DFT results

formula; symmetry; system; theory; result; observed
ScInN2; C2/m; +2.25% shear strain between [001] and [010]; DFT (PBEsol); "lowest Γ-point phonon frequency excluding acoustic modes (imaginary reported as negative) 122.7 cm-1; average high-frequency dielectric constant 9.582"; -
FeNi2Te4; Fd-3m; -; DFT-LDA; ΔH_f -0.02 eV/atom; -
HfTiN2; P-6m2; -; PW91; electronic DOS in a window of about ±0.2 eV centered on the Fermi energy 0.283 states/eV per atom; -
β-trisilicon tetranitride; P63/m; ε = -1.5% along [0001], all other strain components zero; DFT-LDA; calculated E_g^dir 4.442 eV; unstrained Si3N4 (cubic spinel, Fd-3m): band gap = 4.8 eV (powder, soft X-ray absorption and emission spectroscopy)